When monoclinic Sb(NS₂)₈(AsF₆)₇F₆ (space group #12) is calculated with rev-vdW-DF2, the atomic volume is 16.1 Å³/atom.
When orthorhombic ZrTa₃N₆ (space group #26) is calculated with DFT (r2SCAN), the bulk elastic modulus is 328 GPa.
We ran DFT (r2SCAN) on the (112) surface of Zr2Sb (space group I4/mmm) and found that its surface energy σ is 1.28 J/m2.
We ran DFT (r2SCAN) on V2FeSi (space group Ama2) and found that its shear modulus μ is 120 GPa and its E is 293 GPa.
We ran hybrid DFT (HSE06) on tetragonal KLiSe (space group #129) and found that its calculated smallest direct band-gap energy Eg,dir is 3.64 eV.
When the (110) surface of Mn2CoAl (space group F-43m) is calculated with DFT (r2SCAN), the ΔE_F* (r2SCAN) is -1.242 eV.
We ran DFT (r2SCAN) on rhombohedral ErTi₂Fe₉(011̄8) (space group #166) and found that its surface energy σ is 2.34 J/m2.
When monoclinic Y₂Ta₃Ge₄(110) (space group #14) is calculated with DFT (r2SCAN), the surface energy σ is 1.86 J/m2.
We ran DFT (r2SCAN) on α-lithium aluminum oxide and found that its atomic volume is 8.0 Å³/atom. Measurements on LiAlO2 (P41212) find a volume of 10.52 Å³/atom (diffraction).
We ran DFT (r2SCAN) on orthorhombic CaMg₂Rh(001) (space group #62) and found that its surface energy σ is 0.88 J/m2.
When the (010) surface of GaAl2P3 (space group Cc) is calculated with r2SCAN+rVV10, the surface energy σ is 1.10 J/m2.
We ran DFT (r2SCAN) on orthorhombic Cu₆Al₅ (space group #65) and found that its atomic volume is 13.4 Å³/atom.
We ran DFT (r2SCAN) on the (111) face of monoclinic cadmium metavanadate (CdV₂O₆) (space group #12) and found that its surface energy σ is 0.52 J/m2.
We ran hybrid DFT (HSE06) on orthorhombic Cu₂CdSiTe₂Se₂ (space group #42) and found that its calculated smallest direct band-gap energy Eg,dir is 1.18 eV and its calculated SOC-corrected band gap is 1.05 eV.
When rhombohedral Pd₃S₈ (space group #148) is calculated with DFT (r2SCAN), the shear modulus μ is 21 GPa and the E is 58 GPa.
When the (20-21) surface of Lu3Tl (space group P63/mmc) is calculated with DFT (r2SCAN), the surface energy σ is 1.07 J/m2.